DFT results

Q: What does r²SCAN+rVV10 give for Bi₂SbAs (R3̄m, #166)?
A: The ε2 at 0.5 eV excluding the intraband (Drude) term is 877, the ε2 at 0.75 eV excluding the intraband (Drude) term is 276, the ε2 at 1 eV excluding the intraband (Drude) term is 95, the ε2 at 1.25 eV excluding the intraband (Drude) term is 39, the ε2 at 1.5 eV excluding the intraband (Drude) term is 19 and the ε2 at 2 eV excluding the intraband (Drude) term is 6.4.

Task: estimate the r²SCAN+rVV10 result for CsK₂As (Fm3̄m, #225).
Answer: shortest Cs–K bond length 3.54 Å and shortest K–As bond length 3.54 Å

Q: What does r²SCAN give for CaPdGa₂Al₄ (P4/mmm, #123)?
A: The mean atoms-in-molecules (AIM) charge on Ca is 1.39 e, the mean atoms-in-molecules (AIM) charge on Pd is -3.61 e, the mean atoms-in-molecules (AIM) charge on Ga is -1.87 e and the mean atoms-in-molecules (AIM) charge on Al is 1.49 e.

Task: estimate the r²SCAN result for YbPtIn₄ (Cmcm, #63).
Answer: intraband plasma frequency 4.30 eV, rms band velocity at the Fermi level 6.17 ×10⁵ m/s, interconnect figure of merit ρλ 17.2 ×10⁻¹⁶ Ω m², minimum plasma frequency 3.42 eV, maximum plasma frequency 4.93 eV and resistivity × MFP along the best axis 13.4 ×10⁻¹⁶ Ω m²

Task: estimate the r²SCAN result for LaAuAs (P3m1, #156).
Answer: bulk modulus B 87 GPa

Task: estimate the r²SCAN result for Hf₄RhAu (P4/mmm, #123).
Answer: spectral reflectance R(λ) at 450 nm 50 %, spectral reflectance R(λ) at 550 nm 53 %, spectral reflectance R(λ) at 633 nm 53 % and spectral reflectance R(λ) at 650 nm 52 %

Q: What does r²SCAN give for NbV₄Mn₅ (P4/mmm, #123)?
A: The magnetic moment is 0.00 μ_B/atom.

Q: What does r²SCAN+rVV10 shifted to the HSE06 gap give for KLiPb2Br6 (R3)?
A: The index of refraction at 589 nm for light polarized perpendicular to the c-axis is 2.14 and the refractive index nc at 589 nm is 2.12.

Q: What does r²SCAN give for Ce₂Rh₆H (Fm3̄m, #225)?
A: The E_f is -0.62 eV per atom.

Task: estimate the r²SCAN+rVV10 result for SrCa₂LaSe₄ (P2/m, #10).
Answer: absolute value of the nuclear quadrupole coupling constant of lanthanum 6.57 MHz and highest La NQR frequency 1.40 MHz

Task: estimate the r²SCAN result for Y₃Mg₃PdCuAu (P6̄, #174).
Answer: ε2 at 0.5 eV excluding the intraband (Drude) term 88, ε2 at 0.75 eV excluding the intraband (Drude) term 58, ε2 at 1 eV excluding the intraband (Drude) term 31, ε2 at 1.25 eV excluding the intraband (Drude) term 22, ε2 at 1.5 eV excluding the intraband (Drude) term 18 and ε2 at 2 eV excluding the intraband (Drude) term 16

Task: estimate the r²SCAN result for CaScH5 (C2/c).
Answer: absolute value of the nuclear quadrupole coupling constant of scandium 17.1 MHz and highest Sc NQR frequency 3.65 MHz

Task: estimate the r²SCAN+rVV10 result for Rb₃AuBrCl (P2₁/m, #11).
Answer: E_f -1.42 eV per atom

Task: estimate the HSE06 result for monoclinic PdSe₂.
Answer: computed band gap 0.70 eV
In experiments on PdSe2 (layered pentagonal, Pbca), the band gap is 0.5 eV (optical transmission and reflection).

Q: What does r²SCAN give for ZrVFe₄ (F4̄3m, #216)?
A: The first-neighbor distance r(Fe–Fe) is 2.44 Å, the shortest V–Fe bond length is 2.87 Å and the shortest Zr–Fe bond length is 2.87 Å.

Q: What does r²SCAN give for AgPu₂F₈ (C2/m, #12)?
A: The magnetic moment is 0.82 μ_B/atom.

Q: What does r²SCAN give for Mg₃Sb (I4/mmm, #139)?
A: The mean Bader basin volume V_Bader of Mg is 13.3 Å³ and the mean Bader basin volume V_Bader of Sb is 50.8 Å³.

Q: What does r²SCAN give for Ba₃Au₃Sn (C2/m, #12)?
A: The Ba 5p orbital occupancy per atom is 6.0, the occupied Ba 5p band centre relative to EF is -14.22 eV, the Au 5d orbital occupancy per atom is 9.8, the occupied Au 5d band centre relative to EF is -4.55 eV, the Sn 5s orbital occupancy per atom is 1.7 and the occupied Sn 5s band centre relative to EF is -7.06 eV.

Task: estimate the r²SCAN result for Zr₆Bi₂P (P6̄2m, #189).
Answer: mean atoms-in-molecules (AIM) charge on Zr 0.90 e, mean atoms-in-molecules (AIM) charge on Bi -1.63 e and mean atoms-in-molecules (AIM) charge on P -2.16 e

Task: estimate the r²SCAN result for ScB₁₂C₂ (Imma, #74).
Answer: EFG tensor eigenvalue Vzz for Sc 1.41 ×10²¹ V/m², EFG asymmetry parameter η at the Sc site 0.41, absolute value of the nuclear quadrupole coupling constant of scandium 7.49 MHz, highest Sc NQR frequency 1.58 MHz, EFG tensor eigenvalue Vzz for C 2.56 ×10²¹ V/m² and EFG asymmetry parameter η at the C site 0.02

Task: estimate the r²SCAN+U result for Ag₂MgMn₂O₆ (R3̄, #148).
Answer: hull distance 42 meV per atom and D_calc 5.85 g/cm3

Task: estimate the r²SCAN result for Sc₂RhAl (P4/mmm, #123).
Answer: spectral reflectance R(λ) at 450 nm 46 %, spectral reflectance R(λ) at 550 nm 47 %, spectral reflectance R(λ) at 633 nm 52 % and spectral reflectance R(λ) at 650 nm 52 %

Q: What does r²SCAN give for Sr₂PtZn₃ (Fmmm, #69)?
A: The mean atoms-in-molecules (AIM) charge on Sr is 1.37 e, the mean atoms-in-molecules (AIM) charge on Pt is -1.51 e and the mean atoms-in-molecules (AIM) charge on Zn is -0.41 e.

Task: estimate the r²SCAN+rVV10 result for Ba₃Ge₂Sb₂ (Immm, #71).
Answer: absorption cross section per unit volume of a small sphere in water from 400 to 700 nm 13 μm²/μm³ and absorption cross section per unit volume of a small sphere in water from 700 to 1350 nm 6.9 μm²/μm³